Simulation summary

[mBJ] half-Heusler AuScSn (space group F-43m), external pressure of 2 GPa: theoretical band gap = 0.3 eV
[DFT (LDA)] NaAlSi (space group P4/nmm): formation energy = -0.1 eV/atom
[DFT-HSE06] MoP2 (space group Cmc21), +2% biaxial strain in the (100) plane: volume = 15 Å³/atom
[r2SCAN+D4] Ag2Te (silver(I) telluride) (space group P212121) (remark: doubtful: it includes the strain energy of another functional's geometry): formation energy = -0.1 eV/atom; vs experimental value: Ag2Te (monoclinic, P21/c): formation enthalpy = -36 kJ/mol, or -0.124 eV/atom (298 K)
[DFT-PBEsol] C2HfN2Zr3 (space group Pmmm) (remark: without LO-TO splitting): highest zone-center phonon frequency = 637 cm-1
[DFT-PBEsol] Mg3ScY2 (space group P4/mmm): elastic constant C33 = 56.77 GPa, elastic constant C44 = 43.55 GPa, Poisson's ratio (Hill average) = 0.289
[DFT-HSE06] FeNb2 (space group P-3m1): shear modulus (Hill average) = 100.2 GPa, Young's modulus (Hill average) = 259.1 GPa, elastic constant C11 = 335.5 GPa, elastic constant C12 = 130.3 GPa, elastic constant C13 = 159.6 GPa, elastic constant C33 = 306.3 GPa
[DFT-HSE06] In2Mg2O5 (space group R3m): theoretical smallest direct gap = 3.195 eV
[DFT-r2SCAN] cubic boron monoarsenide (space group F-43m), +2% uniaxial deformation along [001]: theoretical band gap = 1.2 eV; vs experimental value: unstrained BAs (cubic (zinc blende), F-43m): band gap = 1.82 eV (single crystal, 300 K, UV-visible absorption)
[PET-MAD-S 1.6 (machine-learned potential)] CZnZr3 (space group Pm-3m) (remark: without LO-TO splitting): highest zone-center phonon frequency = 591 cm-1
[OFR2] InGa3Al2N6 (space group P3m1): mean electron effective mass = 0.19 m_e
[PET-OMat-S (machine-learned potential)] AgCaGaLa (space group F-43m), constrained to the CaLaCuGa lattice (remark: without LO-TO splitting): highest zone-center phonon frequency = 180 cm-1
[DFT-PBEsol] Fe3Ta2V (space group R-3m): bulk modulus = 239 GPa
[DFT-PBEsol] Se3SnTeZn2 (space group Cm): shear modulus (Hill average) = 21.38 GPa, Young's modulus (Hill average) = 54.56 GPa, highest zone-centre vibration of the computed cell = 224.0 cm⁻¹, energy of mixing from Zn2SnSe4 and Zn2SnTe4 in the P-42m structure = 9.144 meV/atom, Poisson's ratio (Hill average) = 0.276, longitudinal speed of sound in a polycrystal = 3.538 km/s
[rMS-RPBEl] Si7C (space group P-4m2), at 15 GPa: volume = 16 Å³/atom
[r2SCAN+SOC] Ta4Ge3Sn (space group Pm): formation energy = 0.2 eV/atom
[DFT-HSE06] Ni2PtSi4 (space group R-3m), external pressure of 6 GPa: theoretical band gap = 0.0 eV
[DFT-PBEsol] GaInSb2Te6 (space group Imm2): density = 6.752 g/cm³, mean distance to the nearest neighbour = 2.995 Å, lattice constant a = 4.285 Å, lattice constant b = 6.132 Å, lattice constant c = 22.34 Å, mean distance from the Ga site to its 6 nearest neighbours = 2.990 Å
[EAM (force field)] Pd4PtAg4 (space group I4/mmm), +2% uniaxial strain along [001]: lowest optical phonon at the zone centre (negative if imaginary) = 87.27 cm⁻¹
[DFT-PBEsol] HfMoSi6Ti (space group P2): lowest optical phonon at the zone centre (negative if imaginary) = 112.7 cm⁻¹, electron-phonon coupling constant λ = 0.224, electrons' mean free path at 300 K = 14.16 nm
[DFT (LDA)] AuIrSe2 (space group R-3m): formation energy = 0.1 eV/atom
[PBEsol+SOC] GdTeSe2O (space group P4/nmm): net magnetic moment = 1.4 μB/atom
[DFT-PBEsol] Al2IrPt (space group P4/mmm): elastic Debye temperature = 389.1 K
[DFT-r2SCAN] Ir3Rh3V2 (space group P-6m2): resistivity from phonons at 300 K (in the basal plane) = 13.75 μΩ cm, resistivity from phonons at 300 K (along c) = 9.923 μΩ cm, electron-phonon coupling constant λ = 0.274, electrons' mean free path at 300 K = 10.96 nm
[DFT-PBEsol] Ge3S2Sn2Te3 (space group Cm), -1% uniaxial deformation along [100]: lowest optical phonon at the zone centre (negative if imaginary) = 26.82 cm⁻¹
[DFT-HSE06] SrNiZnAl2 (space group I4mm): volume = 20 Å³/atom
[DFT-r2SCAN] Ca2STe3Th (space group Amm2): formation energy = -1.9 eV/atom
[rVV10] 1T-hafnium disulphide (space group P-3m1), external pressure of 1 GPa: volume = 22 Å³/atom
[DFT-HSE06] RhRu (space group Pmma): density of states within about 0.2 eV of the Fermi level = 0.852 states/eV per atom, mean Fermi velocity = 5.043 10⁵ m/s
[DFT-PBEsol] Al2Se4Te (space group I4/m): bulk modulus = 24 GPa
[DFT (LDA)] Hf2SiAsTe2 (space group P-4m2): density of states within about 0.4 eV of the Fermi level = 0.248 states/eV per atom
[PET-OMAD-S (machine-learned potential)] AsCs2PSr2 (space group P4mm): shear modulus (Hill average) = 8.33 GPa, Young's modulus (Hill average) = 21.83 GPa, elastic constant C11 = 36.76 GPa, elastic constant C12 = 6.42 GPa, elastic constant C13 = 13.24 GPa, elastic constant C33 = 34.00 GPa